When Ca3Al2Si3O12 (Ia-3d) is measured, the volume is 10.39 Å³/atom (298 K, diffraction). AM05 predicts that Ca3Al2Si3O12 [Ia-3d] has a V/N of 10.4 A^3/atom. In experiments on MnIrSn (F-43m), the volume is 19.69 Å³/atom (diffraction). vdW-DF2 gives MnIrSn [F-43m] a V/N of 21.2 A^3/atom. When IrS2 (Pnma) is measured, the volume is 16.54 Å³/atom (diffraction). PBE+D3 gives iridium(IV) sulfide [Pnma, #62] a V/N of 16.6 A^3/atom. Experiment gives Cd3P2 (Pn-3m) a volume of 22.25 Å³/atom (diffraction). LAK predicts that alpha-cadmium phosphide has a V/N of 25.1 A^3/atom. Measurements on NdTe2 (P4/nmm) find a volume of 29.30 Å³/atom (diffraction). r2SCAN+D4 predicts that neodymium ditelluride [P4/nmm, #129] has a V/N of 30.8 A^3/atom. As measured, OsAs2 (Pnnm) has a volume of 16.82 Å³/atom (diffraction). OFR2 predicts that omeiite (OsAs2) [Pnnm] has a V/N of 16.9 A^3/atom. optB86b-vdW gives ZnS2 [Pa-3] a V/N of 17.6 A^3/atom. Experimentally, CdGa2S4 (I-4) has a volume of 22.37 Å³/atom (diffraction). PBEsol predicts that defect chalcopyrite cadmium thiogallate has a V/N of 22.2 A^3/atom. Measurements on CsH (Fm-3m) find a volume of 32.40 Å³/atom (diffraction). vdW-DF3-opt2 gives rock-salt CsH [Fm-3m] a V/N of 30.9 A^3/atom. Measurements on K2CuIn3Se6 (C2/c) find a volume of 28.88 Å³/atom (293 K, diffraction). LAK predicts that K2CuIn3Se6 [C2/c] has a V/N of 30.4 A^3/atom. In experiments on La2S3 (Pnma), the volume is 25.78 Å³/atom (diffraction). r2SCANh predicts that La2S3 [Pnma] has a V/N of 25.2 A^3/atom. Measurements on Y2Mo4O15 (P21/c) find a volume of 15.79 Å³/atom (293 K, diffraction). r2SCAN+rVV10 gives the yttrium molybdenum oxide Y<sub>2</sub>Mo<sub>4</sub>O<sub>15</sub> [P2<sub>1</sub>/c, #14] a V/N of 15.6 A^3/atom. LAK gives C12A7 [I-4, #82] a V/N of 14.7 A^3/atom. When In4Ba5Te4S7 (Imm2) is measured, the volume is 31.43 Å³/atom (293 K, diffraction). AM05 predicts that In<sub>4</sub>Ba<sub>5</sub>Te<sub>4</sub>S<sub>7</sub> [Imm2, #44] has a V/N of 31.4 A^3/atom. As measured, CdSiO3 (P21/c) has a volume of 12.62 Å³/atom (293 K, diffraction). r2SCAN+D4 gives monoclinic cadmium metasilicate a V/N of 12.6 A^3/atom. When Li2ZnGe (F-43m) is measured, the volume is 14.28 Å³/atom (diffraction). BEEF-vdW predicts that the lithium zinc germanide Li<sub>2</sub>ZnGe [F-43m, #216] has a V/N of 14.9 A^3/atom. In the lab, Ni3Sn4 (C2/m) shows a volume of 17.86 Å³/atom (diffraction). revPBE+D3 predicts that the Ni-Sn compound Ni<sub>3</sub>Sn<sub>4</sub> [C2/m, #12] (remark: D3 may have made this false) has a V/N of 17.4 A^3/atom. Experimentally, PdPb2 (I4/mcm) has a volume of 22.95 Å³/atom (diffraction). revPBE gives the Pd-Pb compound PdPb<sub>2</sub> [I4/mcm, #140] a V/N of 25.0 A^3/atom. MS2 predicts that cubic silver(I) tungstate has a V/N of 14.5 A^3/atom. r2SCAN predicts that rhombohedral CsGeBr3 [R3m] has a V/N of 36.7 A^3/atom. Measurements on SrLiBO3 (P21/c) find a volume of 11.64 Å³/atom (diffraction). revPBE predicts that SrLiBO<sub>3</sub> [P2<sub>1</sub>/c, #14] has a V/N of 12.6 A^3/atom. Experimentally, CsIO3 (R3m) has a volume of 20.37 Å³/atom (296 K, diffraction). optB88-vdW predicts that CsIO3 [R3m] has a V/N of 20.2 A^3/atom. PBEsol gives Nb2C [Pnma] a V/N of 13.8 A^3/atom. When Co2Al5 (P63/mmc) is measured, the volume is 13.67 Å³/atom (diffraction). OFR2 gives the Co-Al compound Co<sub>2</sub>Al<sub>5</sub> [P6<sub>3</sub>/mmc, #194] a V/N of 13.4 A^3/atom. As measured, WCaSr2O6 (P21/c) has a volume of 13.84 Å³/atom (293 K, diffraction). vdW-DF2 gives double perovskite WCaSr<sub>2</sub>O<sub>6</sub> [P2<sub>1</sub>/c, #14] a V/N of 14.7 A^3/atom. In experiments on InPS4 (I-4), the volume is 23.87 Å³/atom (diffraction). r2SCAN+D3 predicts that InPS<sub>4</sub> [I-4, #82] has a V/N of 24.0 A^3/atom. In the lab, BaNiF4 (Cmc21) shows a volume of 14.59 Å³/atom (296 K, diffraction). PBEsol predicts that barium nickel fluoride [Cmc2<sub>1</sub>, #36] has a V/N of 14.2 A^3/atom. Experiment gives WB (I41/amd) a volume of 10.27 Å³/atom (diffraction). B3LYP predicts that MoB-type tungsten monoboride has a V/N of 10.6 A^3/atom. Experiment gives YbSe (Fm-3m) a volume of 26.09 Å³/atom (diffraction). HSE06 predicts that rock-salt YbSe [Fm-3m] has a V/N of 26.5 A^3/atom. r2SCAN gives the zinc scandium sulfide ZnSc<sub>2</sub>S<sub>4</sub> [Fd-3m, #227] a V/N of 20.6 A^3/atom. As measured, Cs4PbBr6 (R-3c) has a volume of 42.74 Å³/atom (293 K, diffraction). r2SCANh predicts that zero-dimensional perovskite tetracesium lead hexabromide [R-3c, #167] has a V/N of 43.7 A^3/atom. Measurements on BaMn2P2 (I4/mmm) find a volume of 21.29 Å³/atom (diffraction). revPBE+D3 gives the barium manganese phosphide BaMn<sub>2</sub>P<sub>2</sub> [I4/mmm, #139] a V/N of 17.7 A^3/atom.